DFT results

Crystal; Space group; Theory; Volume per atom [Å³/atom]; measured
FeSc2CrN4; C2; r²SCAN+rVV10; 10.2; -
LaPtGa; I41md; r2SCAN meta-GGA; 23.5; -
ThNi2B2C; I4/mmm; r2SCAN meta-GGA; 11.4; -
Li2SnN2; P-3m1; GGA-PBE; 10.3; -
MnTa3O6; Immm; GGA-PBE; 11.9; -
Li2Ti3O6; C2/m; r2SCAN meta-GGA; 10.0; -
CsNa2NiO3; Pmmn; r2SCAN meta-GGA; 16.9; -
HfVN; P4/nmm; r2SCAN meta-GGA; 12.4; -
CsRbNb2O6; Amm2; r²SCAN+rVV10; 14.5; -
Ag3F8; P21/c; r2SCAN meta-GGA; 13.6; volume 13.71 Å³/atom (diffraction)
Cu2Sb-type MnFeAs; -; r2SCAN meta-GGA; 14.7; volume 14.00 Å³/atom (diffraction)
Mn2VGa; Fm-3m; r2SCAN meta-GGA; 13.8; volume 14.15 Å³/atom (diffraction)
CsNbI3; P63/mmc; GGA-PBE; 41.2; -
CaBe2Si2; I4/mmm; GGA-PBE; 15.1; -
AlOCl; Pca21; r2SCAN meta-GGA; 19.2; AlOCl (Pmmn): volume 16.71 Å³/atom (diffraction)
Li2CaMgC4N2; Cm; r2SCAN meta-GGA; 11.7; -